DFT results

1. TaWS2Te2 in P-6m2: r2SCAN+D3(BJ) cell parameter a 3.409 Å, length of lattice vector c 13.20 Å
2. monoclinic Ba4SbBr5 in #12, Te atom occupying a Br lattice site (3-fold site), on 1 of 15 sublattice sites: r2SCAN meta-GGA cell parameter a 19.73 Å, length of lattice vector b 4.927 Å, length of lattice vector c 8.694 Å, average nearest-neighbor distance at the 3-coordinate dopant site 3.350 Å, per-atom volume change ΔV/V_0 -0.626 %
3. orthorhombic ordered TiW0.5Mo0.5Se4 in #44, Pb atom occupying a Ti lattice site, on 1 of 4 sublattice sites: r2SCAN+D3(BJ) cell parameter a 3.421 Å, length of lattice vector b 26.00 Å, length of lattice vector c 5.927 Å, average nearest-neighbor distance at the 6-coordinate dopant site 2.798 Å, per-atom volume change ΔV/V_0 3.446 %
4. hexagonal Ti3In3Al2 in #189: r2SCAN meta-GGA cell parameter a 7.434 Å, length of lattice vector c 3.088 Å, crystal density 6.090 g cm⁻³, nearest-neighbor distance averaged over all atoms 2.794 Å, min. internuclear distance 2.746 Å
5. cubic La5Ru3Ga2 in #199, In atom occupying a Ga lattice site, on 1 of 8 sublattice sites: r2SCAN meta-GGA cell parameter a 9.934 Å, average nearest-neighbor distance at the 3-coordinate dopant site 2.814 Å, per-atom volume change ΔV/V_0 0.970 %
6. tetragonal NiCu6Al in #123: r2SCAN meta-GGA cell parameter a 3.616 Å, length of lattice vector c 7.075 Å
7. Cd2Zn2Se3Te in C2: r2SCAN meta-GGA cell parameter a 13.27 Å, length of lattice vector b 6.031 Å, length of lattice vector c 6.039 Å
8. ZrPtSe4 in C2/m: r2SCAN+D3(BJ) cell parameter a 13.97 Å, length of lattice vector b 3.741 Å, length of lattice vector c 12.46 Å
9. triclinic BaLaZnNbO6 in #1, S atom occupying an O lattice site (site 3 of 6), on 1 of 24 sublattice sites: HSE06 hybrid DFT cell parameter a 5.811 Å, length of lattice vector b 5.835 Å, length of lattice vector c 5.776 Å, average nearest-neighbor distance at the 2-coordinate dopant site 2.364 Å, per-atom volume change ΔV/V_0 3.988 %
10. triclinic InGa2TeSe2 in #1, P atom occupying a Se lattice site (site 4 of 4), on 1 of 12 sublattice sites: r2SCAN+D3(BJ) cell parameter a 3.940 Å, length of lattice vector b 8.513 Å, length of lattice vector c 10.47 Å, average nearest-neighbor distance at the 3-coordinate dopant site 2.420 Å, per-atom volume change ΔV/V_0 -1.908 %
11. MnFe3Co3Pt in P4mm, Ni substituting for Mn, 1 in 4: DFT (PBEsol) (remark: not the ground state) cell parameter a 3.569 Å, length of lattice vector c 7.261 Å, average nearest-neighbor distance at the 12-coordinate dopant site 2.565 Å, per-atom volume change ΔV/V_0 -0.344 %
12. WMo3P6As2 in Cm, Si substituting for P (site 2 of 6), 1 in 18: r2SCAN meta-GGA cell parameter a 11.38 Å, length of lattice vector b 3.192 Å, length of lattice vector c 10.14 Å, average nearest-neighbor distance at the 5-coordinate dopant site 2.473 Å, per-atom volume change ΔV/V_0 0.197 %
13. epsilon-iron monosilicide, P atom occupying a Si lattice site, on 1 of 16 sublattice sites: DFT (PBEsol) cell parameter a 4.420 Å, average nearest-neighbor distance at the 13-coordinate dopant site 2.537 Å, per-atom volume change ΔV/V_0 -0.190 %
14. Sb3AsS6, Te atom occupying a S lattice site (site 4 of 6) in a sheet, on 1 of 18 sublattice sites: DFT (PBEsol) cell parameter a 3.782 Å, length of lattice vector b 9.993 Å, vertical distance between the top and bottom atoms 5.399 Å, average nearest-neighbor distance at the doped site 2.824 Å, relative change in area per atom 1.524 %
15. Sr3Pd7In2 in R-3m, Na substituting for Sr (20-fold site), 1 in 12: r2SCAN meta-GGA cell parameter a 5.727 Å, length of lattice vector c 26.11 Å, average nearest-neighbor distance at the 20-coordinate dopant site 3.485 Å, per-atom volume change ΔV/V_0 -0.639 %
16. HfZr5TiN7 in Cm: r2SCAN meta-GGA cell parameter a 5.553 Å, length of lattice vector b 3.205 Å, length of lattice vector c 18.40 Å
17. tetragonal YRh2GaSi in #129: r2SCAN meta-GGA cell parameter a 4.085 Å, length of lattice vector c 10.14 Å
18. WAs2 in C2/m: r2SCAN meta-GGA cell parameter a 9.076 Å, length of lattice vector b 3.349 Å, length of lattice vector c 7.711 Å, crystal density 10.86 g cm⁻³, nearest-neighbor distance averaged over all atoms 2.543 Å, ∠(a, c) of the conventional cell 119.4 ° [expt.: a = 9.079, b = 3.318, c = 7.692 Å (on the paper's own axes)]
19. BaNi4Au8 in I4/mmm: r2SCAN meta-GGA cell parameter a 9.138 Å, length of lattice vector c 5.271 Å
20. tetragonal TiTa2NbC4 in #99, Zr atom occupying a Ta lattice site (site 1 of 2), on 1 of 8 sublattice sites: r2SCAN meta-GGA cell parameter a 3.152 Å, length of lattice vector c 8.897 Å, average nearest-neighbor distance at the 6-coordinate dopant site 2.267 Å, per-atom volume change ΔV/V_0 1.043 %
21. trigonal ordered Hf0.8Zr0.2SeTe in #156: r2SCAN+D3(BJ) cell parameter a 3.856 Å, length of lattice vector c 32.52 Å
22. rhombohedral Sc2SiSe in #166: r2SCAN meta-GGA cell parameter a 3.846 Å, length of lattice vector c 19.34 Å, crystal density 3.961 g cm⁻³, nearest-neighbor distance averaged over all atoms 2.718 Å, min. internuclear distance 2.692 Å
23. monoclinic Mg8Si8SeO23 in #6: HSE06 hybrid DFT cell parameter a 6.870 Å, length of lattice vector b 7.242 Å, length of lattice vector c 6.913 Å
24. orthorhombic RhCo2Ni3Al6 in #38, Fe atom occupying a Co lattice site (site 2 of 2), on 1 of 4 sublattice sites: r2SCAN meta-GGA cell parameter a 2.870 Å, length of lattice vector b 5.720 Å, length of lattice vector c 17.34 Å, average nearest-neighbor distance at the 8-coordinate dopant site 2.445 Å, per-atom volume change ΔV/V_0 0.007 %
25. beta-Ti3Au in #223, Zr atom occupying an Au lattice site, 12.5% Zr-doped: r2SCAN meta-GGA cell parameter a 5.112 Å, average nearest-neighbor distance at the 12-coordinate dopant site 2.904 Å, per-atom volume change ΔV/V_0 1.464 %
26. InGa4Al3P8 in P-42m, Sb substituting for P (next to 1 Al, 2 Ga and 1 In), 1 in 16: r2SCAN meta-GGA cell parameter a 5.561 Å, length of lattice vector c 11.11 Å, average nearest-neighbor distance at the 4-coordinate dopant site 2.600 Å, per-atom volume change ΔV/V_0 2.218 %
27. monoclinic Ru5PdGa6 in #12: r2SCAN meta-GGA cell parameter a 7.369 Å, length of lattice vector b 12.74 Å, length of lattice vector c 4.248 Å
28. hexagonal SrZn5 in #191: r2SCAN meta-GGA cell parameter a 5.474 Å, length of lattice vector c 4.207 Å [expt.: a = 5.549, c = 4.283 Å (D2d)]
29. tetragonal Ta2W3TiC6 in #99, Ge atom occupying a C lattice site (next to 4 Ta and 2 W), on 1 of 24 sublattice sites: r2SCAN meta-GGA cell parameter a 3.128 Å, length of lattice vector c 13.33 Å, average nearest-neighbor distance at the 6-coordinate dopant site 2.435 Å, per-atom volume change ΔV/V_0 2.782 %
30. orthorhombic ErSnGe in #63: DFT (PBEsol) cell parameter a 4.312 Å, length of lattice vector b 15.71 Å, length of lattice vector c 4.020 Å, crystal density 8.745 g cm⁻³, nearest-neighbor distance averaged over all atoms 2.871 Å, min. internuclear distance 2.647 Å
31. β-Si3N4 in P63/m, Nb substituting for Si, 1 in 18: r2SCAN meta-GGA cell parameter a 7.628 Å, length of lattice vector c 2.944 Å, average nearest-neighbor distance at the 4-coordinate dopant site 1.974 Å, per-atom volume change ΔV/V_0 2.478 %
32. tetragonal La2Cd2PSbO2 in #99, Si atom occupying a Sb lattice site, on 1 of 4 sublattice sites: r2SCAN meta-GGA cell parameter a 4.235 Å, length of lattice vector c 9.481 Å, average nearest-neighbor distance at the 4-coordinate dopant site 2.725 Å, per-atom volume change ΔV/V_0 -1.211 %